We ran DFT-HSE06 on CrMnWReTa4 (Pmm2, #25) (superlattice period 1 + 1) and found that its D(E) averaged from about 0.4 eV below to about 0.4 eV above EF is 0.477 states/eV per atom. We ran DFT-r2SCAN on InBiAsP (R3m, #160) (superlattice period 2 + 2) and found that its D(E) averaged from about 0.4 eV below to about 0.4 eV above EF is 0.375 states/eV per atom. When MnMoIr6 intermetallic (P-6m2, #187) (superlattice period 1 + 1) is calculated with WC, the D(E) averaged from about 0.4 eV below to about 0.4 eV above EF is 0.813 states/eV per atom, the spin polarization P close to the Fermi level is 37.45 % and the largest local magnetic moment (spin contribution) is 2.572 μ_B. We ran DFT-r2SCAN on Ni2ZrSiGe (I4mm, #107) (superlattice period 1 + 1) and found that its D(E) averaged from about 0.4 eV below to about 0.4 eV above EF is 0.589 states/eV per atom. We ran DFT-r2SCAN on SrPt2Sb2 (P4/nmm) and found that its D(E) averaged from about 0.4 eV below to about 0.4 eV above EF is 0.462 states/eV per atom. We ran WC on NaFeF3 (Cmcm) and found that its D(E) averaged from about 0.4 eV below to about 0.4 eV above EF is 0.528 states/eV per atom, its spin polarization P close to the Fermi level is -100 % and its largest local magnetic moment (spin contribution) is 3.647 μ_B. In experiments on NaFeF3 (Pnma), the ordered moment is 4.242 μB (for Fe, powder neutron diffraction). We ran DFT-r2SCAN on CaCoAuSi2 (calcium cobalt gold silicide) (I-4m2, #119) and found that its D(E) averaged from about 0.4 eV below to about 0.4 eV above EF is 0.390 states/eV per atom, its spin polarization P close to the Fermi level is -4.38 % and its largest local magnetic moment (spin contribution) is 1.442 μ_B. We ran DFT-PBEsol on Ge2AsP (Aem2) (4 + 4 superlattice) and found that its D(E) averaged from about 0.4 eV below to about 0.4 eV above EF is 0.260 states/eV per atom. When YZrNi2Al intermetallic (Imm2, #44) is calculated with DFT-PBEsol, the D(E) averaged from about 0.4 eV below to about 0.4 eV above EF is 0.912 states/eV per atom. We ran DFT-PBEsol on Cr2Co2SiGe (P-6m2) (3 + 3 superlattice) and found that its D(E) averaged from about 0.4 eV below to about 0.4 eV above EF is 1.083 states/eV per atom, its spin polarization P close to the Fermi level is 24.59 % and its largest local magnetic moment (spin contribution) is 1.723 μ_B. We ran DFT (LDA) on Ga2Hf4BC (R3m, #160) (superlattice period 1 + 1) and found that its D(E) averaged from about 0.4 eV below to about 0.4 eV above EF is 0.611 states/eV per atom. When alpha-IrV (Cmmm, #65) is calculated with DFT-HSE06, the D(E) averaged from about 0.4 eV below to about 0.4 eV above EF is 0.187 states/eV per atom. We ran HSE06+D3(BJ) on 1T-NbS2 (P-3m1) and found that its D(E) averaged from about 0.4 eV below to about 0.4 eV above EF is 0.431 states/eV per atom. When Hf4Co2NiPd (Pmm2) (1 + 1 superlattice) is calculated with DFT-HSE06, the D(E) averaged from about 0.4 eV below to about 0.4 eV above EF is 0.498 states/eV per atom. We ran DFT-r2SCAN on Ni2Pd3Au intermetallic (Cmmm, #65) and found that its D(E) averaged from about 0.4 eV below to about 0.4 eV above EF is 1.069 states/eV per atom, its spin polarization P close to the Fermi level is -65.09 % and its largest local magnetic moment (spin contribution) is 0.917 μ_B. We ran DFT-r2SCAN on ordered Cd0.5Hg0.5S (P4/nmm, #129) (superlattice period 2 + 2) and found that its D(E) averaged from about 0.4 eV below to about 0.4 eV above EF is 0.266 states/eV per atom. We ran r2SCAN+rVV10 on Cu3Ag3Al2 intermetallic (Pmm2, #25) (superlattice period 1 + 1) and found that its D(E) averaged from about 0.4 eV below to about 0.4 eV above EF is 0.297 states/eV per atom. When YGe2 (P6/mmm) is calculated with mBEEF, the D(E) averaged from about 0.4 eV below to about 0.4 eV above EF is 0.440 states/eV per atom. When Nb3In (Pm-3n) is calculated with SG4, the D(E) averaged from about 0.4 eV below to about 0.4 eV above EF is 1.328 states/eV per atom. We ran DFT-PBEsol on LaYN2 (lanthanum yttrium nitride) (P4/nmm, #129) (superlattice period 2 + 2) and found that its D(E) averaged from about 0.4 eV below to about 0.4 eV above EF is 0.101 states/eV per atom. We ran r2SCAN-L on CaHfSb2 (calcium hafnium antimonide) (R-3m, #166) and found that its D(E) averaged from about 0.4 eV below to about 0.4 eV above EF is 0.208 states/eV per atom. We ran DFT (LDA) on Ga2NiCo2CuFe2 (P-4m2, #115) and found that its D(E) averaged from about 0.4 eV below to about 0.4 eV above EF is 0.714 states/eV per atom, its spin polarization P close to the Fermi level is -45.04 % and its largest local magnetic moment (spin contribution) is 2.674 μ_B. When Ni4Au (Immm) is calculated with rVV10, the D(E) averaged from about 0.4 eV below to about 0.4 eV above EF is 1.491 states/eV per atom, the spin polarization P close to the Fermi level is -56.72 % and the largest local magnetic moment (spin contribution) is 0.605 μ_B. When AgCuAuInBi2 (Pmm2) (1 + 1 superlattice) is calculated with DFT-r2SCAN, the D(E) averaged from about 0.4 eV below to about 0.4 eV above EF is 0.348 states/eV per atom.